Compound; Symmetry; Case; Theory; Remark; Work function φ [eV]; experiment
TaSe2; P63/mmc; sheet, 3 layers; PBE+D3(BJ); -; 5.41; TaSe2 (P63/mmc): work function 5.5 eV (film, 4 layers, in-situ ultraviolet photoemission)
(010)-oriented AgAu2 surface; Immm; film 6.1 angstroms in thickness; PW91; -; 4.82; -
Ag2InSn; -; (010) film, about 10 Å thick (on the ordered crystal's own axes), with Sb for the outermost In; PBEsol; -; 4.27; -
InP; -; (110) film, about 8 Å thick, with Al for the outermost In; PBE; -; 5.04; -
dinickel boride (Ni2B); I4/mcm; (101) face, film 6.4 angstroms in thickness; PBEsol; -; 4.99; -
SnSi2CGe2; I-4m2; (100) surface, 7.3 Å film; PBEsol; -; 4.84; -
(110)-oriented CoMn2Ni surface; P4/mmm; film 8.1 angstroms in thickness; LDA; -; 5.00; -
(110)-oriented bcc iron surface; -; film 13.8 angstroms in thickness; PBE; -; 4.80; work function 5.12 eV ((110) face)
(010)-oriented MoPt2 surface; Immm; film 3.9 angstroms in thickness; PBEsol; -; 5.63; -
tetragonal Fe2As; P4/nmm; (100) surface, 7.3 Å film; r²SCAN; -; 4.65; -
NiSi; -; (001) film, about 8 Å thick, with Al for the outermost Si; WC; -; 4.03; -
Pt2GeSi; P21/m; (010) surface, 3.7 Å film; PBE; -; 4.83; -
(11-20)-oriented BiLa2Sb surface; R-3m; film 6.9 angstroms in thickness; PBEsol; -; 3.50; -
MoGeSi; Pmn21; (100) surface, 8.4 Å film; LDA; -; 4.88; -
(11-20)-oriented NiPt surface; R-3m; film 9.4 angstroms in thickness; PBE; -; 4.65; -
(100)-oriented As2PbPd2 surface; P4/nmm; film 8.8 angstroms in thickness; PBEsol; -; 4.67; -
(001)-oriented NaCl-type yttrium monosulfide surface; -; film 16.6 angstroms in thickness; PBE+SOC; -; 2.40; -
Bi2GeSe4; R3m; two-dimensional structure, layer count 1; rev-vdW-DF2; doubtful; 5.07; -
WN; P63mc; (10-10) surface, 7.6 Å film; PBE; -; 4.34; WN (phase not stated): work function 5 eV (capacitor top electrode material)
vanadium disulfide (VS2); P-3m1; two-dimensional structure, layer count 1; LDA; -; 5.72; -
(100)-oriented Ir2RuSi6 surface; I4/mmm; film 7.9 angstroms in thickness; PBEsol; -; 4.93; -
γ-TiAl; P4/mmm; (110) surface, 6.0 Å film; LDA; -; 4.16; -
(110)-oriented B2 cobalt aluminide surface; -; film 6.0 angstroms in thickness; PBE; -; 4.81; -
SeTe3TiW; -; two-dimensional structure; WC; doubtful; 5.06; -
(001)-oriented IrO4W surface; P21/c; film 5.2 angstroms in thickness; r²SCAN; -; 6.11; -
niobium disulfide (NbS2); -; point defect Vac_Nb^× in a sheet, 36 atoms/cell; revPBE; -; 5.89; -
(110)-oriented Heusler Co2MnSi surface; -; film 3.9 angstroms in thickness; PBEsol; -; 4.74; -
(100)-oriented BiCuOSe surface; P4/nmm; film 9.7 angstroms in thickness; LDA; -; 4.48; -
dicopper antimonide (Cu2Sb); P4/nmm; (001) face, film 12.3 angstroms in thickness; PBE; -; 4.55; -
Pt2V; -; film, in (001) orientation,, ≈13-Å-thick layer; PBE; -; 5.21; -
Ni; Fm-3m; (111) surface, 6.1 Å film; r²SCAN; doubtful; 4.83; work function 5.35 eV (fcc, (111) face)
(11-20)-oriented AsFe2Ni2P surface; R-3m; film 3.7 angstroms in thickness; PW91; -; 4.27; -